Computed values

crystal, space group, system, method, remark, result, expt.
Ca2H3Br, P-3m1, -0.8% uniaxial strain along [0001], HSE06, -, a-axis lattice constant 3.911 Å; c 6.825 Å; density 2.996 g/cm^3; mean distance to the closest neighbouring atom 2.446 Å; shortest H–X distance (X in the first shell) 2.270 Å; first-shell H bond distance (max.) 2.588 Å, "unstrained Ca2H3Br (P-3m1): a = 3.914, c = 6.97 Å (cell quoted from ICSD entry 420928)"
Cs3NaTe4, "Immm, No. 71", -, AM05, doubtful: the gap is so narrow that the bands may be inverted, hole conductivity effective mass (directional harmonic mean) 0.982 m_e, -
Ca2Al2O5, Ima2, at 2 GPa, SCAN, -, theoretical minimum direct energy gap 4.291 eV, -
Sc3CuO, "Cmcm, No. 63", P = 1.5 GPa, SOGGA, -, DOS near E_F (about ±0.2 eV) 0.869 states/eV per atom, -